Q: What does LDA give for Ca2Au3Ga in R-3m (on the lattice of Ca2Pd3Ga)?
A: The N(E) within ~0.2 eV of EF is 0.424 states/eV per atom.

Task: estimate the HSE result for YNaPb2S4 in P2/m (on the lattice of YNaSn2S4).
Answer: computed direct band gap 1.901 eV

Task: estimate the GGA-PBEsol result for PbTiGe₂O₇ in C2 (in the unit cell of CaTiGe₂O₇) (remark: doubtful).
Answer: me* 2.98 m₀

Q: What does LDA give for ZrSi₆C₃Ge₄ in Imm2?
A: The computed bandgap energy is 0.00 eV.

Task: estimate the GGA-PBEsol result for delafossite CuInO2 in R-3m (-0.5% uniaxial strain along [1-100]) (remark: without LO-TO splitting).
Answer: highest-frequency Γ mode without LO–TO splitting 656 1/cm
As measured, unstrained CuInO2 (3-layer polytype, R-3m) has a highest zone-centre phonon of 678 cm⁻¹ (powder, Raman).

Task: estimate the OFR2 result for LaMn₂Si₂N in Cmmm (uniaxial strain ε = +0.5% along [100]).
Answer: computed bandgap energy 0.00 eV

Q: What does HSE give for AgAlS2 in P3m1 (+1% uniaxial strain along [11-20])?
A: The computed bandgap energy is 2.87 eV.
When unstrained AgAlS2 (chalcopyrite, I-42d) is measured, the band gap is 3.13 eV.

Task: estimate the HISS result for CsUZrTe₅ in Pmma (sheared by +0.75% between the [001] and [010] axes).
Answer: computed bandgap energy 0.00 eV

Task: estimate the GGA-PBEsol result for Cu₃In₂Ag in Amm2.
Answer: ΔEf 0.04 eV per atom

Q: What does r²SCAN give for Nb2TaIrO8 in Imm2?
A: The N(E) within ~0.4 eV of EF is 0.329 states/eV per atom.

Task: estimate the HSE06+D3(BJ) result for Nb4TeS7 in P3m1.
Answer: N(E) within ~0.4 eV of EF 0.411 states/eV per atom

Q: What does HSE06+D3 give for C₄H₆Se₂ in P2₁/c?
A: The volume is 13.5 Å³ per atom.

Q: What does r²SCAN give for K₇AgO₄ in Imm2?
A: The me* is 0.45 m₀.

Task: estimate the r²SCAN result for Rb2WBr6 in Fm-3m.
Answer: computed bandgap energy 0.00 eV

Task: estimate the HISS result for PtPd₂Zn₆ in C2/m (ε_biax = -1.5% in the (001) plane).
Answer: N(E) within ~0.2 eV of EF 0.205 states/eV per atom, E_strain 2.881 meV atom⁻¹ and average in-plane stress (σxx + σyy)/2 (tensile > 0) -1.471 GPa

Q: What does HSE06+D3 give for InAl3S4 in P63mc (+2% biaxial strain in the (0001) plane)?
A: The a is 3.695 Å, the lattice parameter c is 32.28 Å, the density is 2.819 g/cm^3, the mean NN distance is 2.379 Å, the distance from aluminum to the closest atom in its first coordination shell is 2.342 Å and the distance from Al to its farthest first-shell neighbor is 2.577 Å.

Task: estimate the GGA-PBEsol result for MgMn₄Se₂Te₃ in I-4m2 (spin-paired calculation) (remark: doubtful: two programs disagree under PBEsol).
Answer: energy referenced to the solution from a ferromagnetic initial guess 920.2 meV per Mn atom

Task: estimate the LDA result for Ta₇Pd₆ in R-3m (in the unit cell of Ta₇Ni₆).
Answer: N(E) within ~0.4 eV of EF 0.753 states/eV per atom

Task: estimate the HSE result for Fe₆InSb in P4/mmm (+3.6% (001) biaxial strain, out-of-plane dimension fixed).
Answer: computed bandgap energy 0.00 eV

Q: What does HSE give for BaNbS₃ in Pm-3m (ε_biax = +1.5% in the (001) plane)?
A: The N(E) within ~0.2 eV of EF is 0.236 states/eV per atom, the E_strain is 6.115 meV atom⁻¹ and the average in-plane stress (σxx + σyy)/2 (tensile > 0) is 2.758 GPa.

Q: What does LDA give for PbCdS₂ in P3m1?
A: The me* is 0.37 m₀.

Q: What does PET-MAD-S 1.6 (machine-learned potential) give for TaRu₂ in P6₄22?
A: The volume is 15.4 Å³ per atom.

Task: estimate the GGA-PBEsol result for CaSnBi₂O₈ in Cmmm.
Answer: bulk modulus B0 134 GPa

Q: What does GGA-PBEsol give for Sr₂InAg₄Ga₃ in P-4m2 (remark: doubtful)?
A: The optical reflectance for 589 nm light is 77.54 % and the extinction coefficient at 589 nm is 3.984.